Calculated properties

* LaZrNO$_2$ in I2$_1$2$_1$2$_1$, No. 24: SevenNet-l3i5 (machine-learned potential) volume 15 Å³ per atom
* CaHgBr3 in R3c: PET-MAD-S 1.6 (machine-learned potential) volume 33 Å³ per atom
* Ge2SeTe in P4/mmm, at 2 GPa: r²SCAN change in volume -3.210 %
* Pt$_3$PdZn$_4$ in Pmm2, No. 25: GGA-PBEsol density of states within about 0.2 eV of the Fermi level 0.239 states/eV per atom
* CsCl-type TlI in Pm$\bar{3}$m, No. 221: PW91 (remark: doubtful) hole mass (harmonic mean over directions) 0.510 m_e
* Sn$_3$GeO$_4$ in Cm, No. 8: MACE-MPA-0 (machine-learned potential) (remark: doubtful: it includes the strain energy of another functional's geometry) energy of formation -1.2 eV per atom
* spinel CoNi2O4 in Fd-3m: SevenNet-l3i5 (machine-learned potential) volume 11 Å³ per atom
* Fe$_2$PtPd in Pmm2, No. 25, without spin polarization: GGA-PBEsol density of states within about 0.4 eV of the Fermi level 1.917 states/eV per atom, energy relative to the ferromagnetic start 508.9 meV per Fe atom
* Sc$_2$InBN$_4$ in R$\bar{3}$m, No. 166: GGA-PBEsol lowest optical phonon at the zone centre (negative if imaginary) -514.5 cm⁻¹, mean electronic relative permittivity 10.21, long-wavelength refractive index (mean over directions) 3.195
* WMoS4, sheet: GGA-PBEsol (remark: without LO-TO splitting) top optical phonon 460 cm⁻¹
* Mn$_2$BiCl in P$\bar{6}$m2, No. 187: PBE+rVV10L net moment 0.0 μB per atom
* fcc Au: GGA-PBEsol volume 17 Å³ per atom [measured: volume 16.88 Å³/atom (293 K, diffraction)]
* ZB InP: GW (G0W0@LDA) computed smallest direct gap 0.992 eV [measured: band gap 1.35 eV (300 K)]
* MnPd in R$\bar{3}$m, No. 166: GGA-PBE (remark: not the ground state) volume 15 Å³ per atom [measured: MnPd (P4/mmm): volume 14.84 Å³/atom (diffraction)]
* V$_6$Fe$_4$Al$_2$B in Fd$\bar{3}$m, No. 227: GGA-PBE largest spin moment on one atom 0.000 μB
* Mg$_4$GeSiO$_8$ in P3m1, No. 156, cell parameters taken from Mg$_4$SnSiO$_8$: GGA-PBEsol mean electron mass 0.39 electron masses